Benchmark for Cr2O3 (R-3c)

Poisson's ratio
- calculated, LDA: 0.33
- calculated, GGA-PBEsol: 0.308
- calculated, rVV10: 0.297
- calculated, AM05: 0.304
- calculated, PBE0: 0.276
- calculated, optB86b-vdW: 0.301
- calculated, r2SCAN+D4: 0.286
- calculated, vdW-DF-cx: 0.304
- calculated, r2SCANh: 0.279
- calculated, r²SCAN: 0.282
- calculated, r2SCAN+U: 0.28
- calculated, SCAN: 0.279
- calculated, HSE: 0.275
- calculated, GGA-PBE: 0.293
- expt.: 0.276 (α-Al2O3 type (trigonal), single crystal, 293 K, Hill average, ultrasonic pulse)
- expt.: 0.266 (isotropic average of measured elastic constants)

C44
- calculated, r2SCANh: 163 GPa
- calculated, GGA-PBE: 141 GPa
- calculated, rVV10: 138 GPa
- calculated, optB86b-vdW: 147 GPa
- calculated, HSEsol: 170 GPa
- calculated, r²SCAN: 157 GPa
- calculated, r2SCAN+rVV10: 158 GPa
- calculated, HSE: 163 GPa
- calculated, PBE0: 163 GPa
- calculated, AM05: 154 GPa
- calculated, LDA: 172 GPa
- calculated, optB88-vdW: 144 GPa
- calculated, GGA-PBEsol: 153 GPa
- calculated, rev-vdW-DF2: 146 GPa
- expt.: 159 GPa (single crystal)

C11
- calculated, r2SCANh: 387 GPa
- calculated, vdW-DF-cx: 307 GPa
- calculated, BLYP: 307 GPa
- calculated, LDA: 281 GPa
- calculated, rev-vdW-DF2: 309 GPa
- calculated, GGA-PBEsol: 306 GPa
- calculated, AM05: 290 GPa
- calculated, optB88-vdW: 317 GPa
- calculated, HSEsol: 399 GPa
- calculated, HSE: 385 GPa
- calculated, PBE+U: 332 GPa
- calculated, BEEF-vdW: 309 GPa
- calculated, PBE0: 387 GPa
- calculated, B3LYP: 371 GPa
- expt.: 374 GPa (single crystal)

Volume
- calculated, r2SCAN+U+rVV10: 9.64 Å³/atom
- calculated, GGA-PBE: 9.73 Å³/atom
- calculated, GGA-PBEsol: 9.317 Å³/atom
- calculated, r2SCAN0: 9.55 Å³/atom
- calculated, MACE-MPA-0 (machine-learned potential): 10.25 Å³/atom
- calculated, SCAN: 9.6 Å³/atom
- calculated, vdW-DF2: 10.29 Å³/atom
- calculated, PBEsol+U: 9.789 Å³/atom
- calculated, optB88-vdW: 9.65 Å³/atom
- calculated, HSE: 9.61 Å³/atom
- calculated, r²SCAN: 9.63 Å³/atom
- calculated, PBE0: 9.61 Å³/atom
- calculated, rev-vdW-DF2: 9.54 Å³/atom
- calculated, revPBE+D3: 9.59 Å³/atom
- expt.: 9.64 Å³/atom (diffraction)

Transverse speed of sound
- calculated, r2SCAN+U: 4.81 km/s
- expt.: 4.98 km/s (α-corundum structure, polycrystal)
- expt.: 4.851 km/s (α-Al2O3 type (trigonal), single crystal, 293 K, Hill average, ultrasonic pulse)

Lattice constant a
- calculated, PBE+U: 5.025 Å
- calculated, r2SCAN0: 4.942 Å
- calculated, LAK: 5.009 Å
- calculated, LDA: 4.711 Å
- calculated, HSE: 4.949 Å
- calculated, r2SCAN+rVV10: 4.931 Å
- calculated, MS2: 4.943 Å
- calculated, GGA-PBE: 4.939 Å
- calculated, r²SCAN: 4.947 Å
- calculated, GGA-PBEsol: 4.847 Å
- calculated, r2SCAN+D3: 4.931 Å
- calculated, r2SCAN+U: 4.966 Å
- calculated, BLYP: 5.002 Å
- calculated, PBE0: 4.95 Å
- expt.: 4.959 Å (powder XRD)
- expt.: 4.95 Å (corundum (Al2O3 type))
- expt.: 4.961 Å
- expt.: 4.973 Å (eskolaite, natural mineral, about 5% V for Cr)

Density
- calculated, LDA: 5.695 g/cm³
- calculated, r2SCAN+U+rVV10: 5.24 g/cm³
- calculated, r2SCAN+rVV10: 5.28 g/cm³
- calculated, GGA-PBEsol: 5.418 g/cm³
- calculated, GGA-PBE: 5.19 g/cm³
- calculated, PBE+U: 5.04 g/cm³
- calculated, HSE: 5.25 g/cm³
- calculated, r2SCAN+U: 5.2 g/cm³
- calculated, r²SCAN: 5.24 g/cm³
- expt.: 5.21 g/cm³ (specific gravity)

Electronic dielectric constant
- calculated, revPBE+D3: 9.67
- calculated, r2SCAN+U with independent particles and r2SCAN+U's gap, on the r2SCAN+U structure: 5.98
- calculated, r2SCAN+U shifted to the HSE06 gap: 5.11
- calculated, RPBE: 9.22
- calculated, GGA-PBE: 9.88
- calculated, HSE: 5.23
- calculated, r2SCAN+U with independent particles and HSE06's gap, on the r2SCAN+U structure: 5.11
- calculated, r2SCAN+U with independent particles and G0W0's gap, on the r2SCAN+U structure: 5.7
- calculated, PBE0: 5.21
- calculated, BLYP: 9.43
- calculated, B3LYP: 5.47
- calculated, HSE06+D3: 5.26
- calculated, GGA-PBEsol: 11.6
- calculated, LDA: 16.1
- expt.: 6.5 (from n squared)

Band gap
- calculated, G0W0 from r2SCAN, on the r2SCAN+U structure: 3.45 eV
- calculated, rev-vdW-DF2: 1.46 eV
- calculated, vdW-DF3-opt2: 1.47 eV
- calculated, revPBE: 1.63 eV
- calculated, PBE0: 5.34 eV
- calculated, LDA: 1.32 eV
- calculated, r2SCAN+U: 3.03 eV
- calculated, GGA-PBE: 1.60 eV
- calculated, GW (G0W0 from r2SCAN): 3.46 eV
- calculated, LAK: 2.84 eV
- calculated, HLE17, on the r2SCAN+U structure: 2.44 eV
- calculated, HSE: 4.53 eV
- calculated, GGA-PBEsol: 1.38 eV
- calculated, G0W0 from r2SCAN with spin-orbit coupling, on the r2SCAN+U structure: 3.44 eV
- expt.: 3.3 eV (mostly optical)
- expt.: 3.5 eV (eskolaite)
- expt.: 3.4 eV

Lattice constant c
- calculated, PBE0: 13.59 Å
- calculated, optB88-vdW: 13.77 Å
- calculated, SCAN: 13.62 Å
- calculated, HSE: 13.59 Å
- calculated, vdW-DF2: 13.98 Å
- calculated, GGA-PBE: 13.81 Å
- calculated, r2SCAN+D3: 13.61 Å
- calculated, r2SCAN0: 13.54 Å
- calculated, LDA: 13.83 Å
- calculated, MS2: 13.66 Å
- calculated, vdW-DF-cx: 13.73 Å
- calculated, BLYP: 13.91 Å
- calculated, GGA-PBEsol: 13.74 Å
- calculated, r²SCAN: 13.65 Å
- expt.: 13.599 Å
- expt.: 13.587 Å (corundum, 298 K)